First-principles data

HSEsol gives hexagonal B1 C1 Na1 (P63/mmc) a calculated electronic band gap of 1.75 eV. HLE17 predicts that rhombohedral ordered In0.4Sc0.2Al0.4N (R3m) has an effective mass of electrons of 0.25 m0. PET-MAD-S 1.6 (machine-learned potential) gives MgZr3 (I4/mmm) (+1.5% biaxial strain in the (001) plane) an E_strain of 1.005 meV atom⁻¹ and an avg. in-plane stress (+ = tension) of 0.443 GPa. SCAN+rVV10 predicts that tetragonal ordered Sc0.25Ga0.25Al0.5N (P-42m) (+1.5% biaxial strain in the (001) plane) has an E_strain of 3.257 meV atom⁻¹ and an avg. in-plane stress (+ = tension) of 2.871 GPa. DFT-PBEsol gives orthorhombic Ba3 Ge1 O1 (Imma) a K0 of 42 GPa. DFT-PBEsol gives monoclinic Ba2 O5 Y2 (C2/m) a K0 of 108 GPa. PET-MAD-S 1.6 (machine-learned potential) predicts that monoclinic Al3 As4 B1 Ga2 N2 (Cm) has a Debye temperature (elastic) of 419.3 K. r²SCAN+D3(BJ) gives orthorhombic Ca2 Ge1 O4 (Fddd) a cell volume per atom of 13.8 Å3/atom. Experimentally, Ca2 Ge1 O4 (Pnma) has a volume of 14.46 Å³/atom (295 K, diffraction). DFT-PBEsol gives InGa6As5Sb2 (Imm2) (at 3 GPa) a lowest q = 0 optical phonon frequency ν_opt (minus sign if imaginary) of 24.21 1/cm. DFT-r2SCAN gives SrMgO2 (P4/nmm) a formation energy from the elements of -2.92 eV/atom. r²SCAN-L gives BeZn3Se2Te2 (Pmm2) (at 1.5 GPa) a calculated minimum vertical band gap of 1.791 eV. DFT-r2SCAN predicts that trigonal Cl1 Cs3 F2 (P-3m1) (remark: doubtful) has an orientationally averaged effective hole mass (harmonic average) of 4.216 m0.